Calculated properties

CdZnSSe (P3m1, trigonal)
functional: DFT-LDA
volume: 23.1 Å^3/atom

zinc blende GaN, +2.25% strain applied along the [111] axis
functional: WC
volume: 11.6 Å^3/atom
measured: unstrained GaN (P63mc): volume 11.52 Å³/atom (diffraction)

GdHAt2 (P63/mmc)
functional: rVV10
density: 8.198 g/cm3
⟨dNN⟩: 2.828 Å
cell length a: 4.121 Å
length of lattice vector c: 15.93 Å
Gd-site bond length averaged over the 3 nearest neighbours: 2.379 Å

PtTeS (P3m1, trigonal)
functional: N12
calculated band gap: 0.00 eV